Computed values

Within DFT-LDA, PbO2 (I41/amd) (+3% biaxial strain in the (100) plane) is found to have a density of states within about 0.2 eV of the Fermi energy of 0.539 states/eV per atom, a strain-induced change in total energy of 16.44 meV per atom and a direction-averaged in-plane stress σ_ip (positive for tension) of 5.354 GPa.

Within HSE06 hybrid DFT, B20 RuGe (P2_13) is found to have a calculated E_g^dir of 0.723 eV. Experimentally, RuGe (P213) has a band gap of 0.15 eV (B20 cubic, ceramic, electrical resistivity).

Within r2SCAN meta-GGA, ordered Cd0.25Zn0.75S (Amm2) is found to have an ε_s of 8.8.

HfZnF6 (R-3) was studied in r2SCAN+D3(BJ), where its V/N equals 13.7 A^3/atom.

CuAuTiHf (P4mm) was studied in r2SCAN+rVV10, where its density of states within about 0.4 eV of the Fermi energy equals 0.516 states/eV per atom.

Within SG4, GaAl5N5Sb (R3) is found to have a V/N of 12.7 A^3/atom.

Within PET-OMAD-S (machine-learned potential), ZnSbAs2 (Cm) is found to have a lowest optical phonon frequency at Γ (imaginary shown as negative) of 51.92 cm^-1.

CdAgSr2 (Amm2) was studied in PET-OMAD-S (machine-learned potential), where its polycrystalline shear modulus in the Voigt-Reuss-Hill approximation equals 11.99 GPa, its polycrystalline Young's modulus (Hill) equals 31.20 GPa, its polycrystalline Poisson's ratio ν (Hill average) equals 0.301, its v_L (polycrystal) equals 2.880 km s⁻¹, its transverse wave speed c_T in a polycrystalline solid equals 1.536 km s⁻¹ and its Debye temperature (elastic) equals 160.4 K.